BaPbBO3Br [P3] (-2.4% biaxial strain in the (0001) plane) was studied in DFT (r2SCAN), where its volume per atom equals 23 Å^3/atom.

monoclinic Na2LaScSeS3 [Pm, monoclinic] (-1% biaxial strain parallel to (010)) was studied in PET-OMat-S (machine-learned potential), where its volume per atom equals 24 Å^3/atom.

rhombohedral KAg2YCl6 [R-3, rhombohedral] was studied in SevenNet-l3i5 (machine-learned potential), where its volume per atom equals 31 Å^3/atom.

monoclinic MgAl2Se2S2 [P2, monoclinic] was studied in PET-MAD-S 1.6+D3(BJ) (machine-learned potential), where its volume per atom equals 23 Å^3/atom.

K2Ca2BiAs [P4mm] was studied in DFT (r2SCAN), where its volume per atom equals 37 Å^3/atom.

orthorhombic ordered BaSe0.25S0.5Te0.25 [Pmmm, orthorhombic] was studied in r2SCAN+D3(BJ)-ATM, where its volume per atom equals 36 Å^3/atom.

BeO [P42/mnm] was studied in Tersoff (force field), where its volume per atom equals 8 Å^3/atom. Measurements on it find a volume of 6.97 Å³/atom (diffraction).

tetragonal CoAl5 [P4/mmm, tetragonal] was studied in DFT (r2SCAN), where its volume per atom equals 14 Å^3/atom.